1. RbHClF (space group Ima2, orthorhombic), on the lattice of CsHClF: HSE06 calculated min. direct gap 6.207 eV
2. In3GaAlP5 (space group Imm2, orthorhombic), +3.6% shear strain between [100] and [010]: AM05 calculated min. direct gap 1.160 eV
3. LiAlO2 (space group P3m1, trigonal): GW (G0W0@PBE) calculated min. direct gap 4.171 eV
4. PbCl2 (space group Fm-3m), -3% uniaxial strain along [110]: GW (G0W0@PBEsol) calculated min. direct gap 5.024 eV; vs measured: unstrained PbCl2 (orthorhombic, Pnma): band gap 4.88 eV (298 K)
5. SnSiGe2 (space group P-4m2, tetragonal): HSEsol (remark: doubtful: the step to a band edge, which was taken from another method's bands, may not hold here) calculated min. direct gap 0.663 eV
6. CdF2 (space group P3121, trigonal): PBEsol calculated min. direct gap 2.101 eV; vs measured: CdF2 (Fm-3m): smallest direct gap 8.7 eV
7. ZrTi3O8 (space group P-4m2), -2.4% biaxial strain in the (110) plane: HSE06 calculated min. direct gap 3.656 eV
8. anhydrite (CaSO4), -3% biaxial strain in the (010) plane: HSE06@PBE calculated min. direct gap 8.801 eV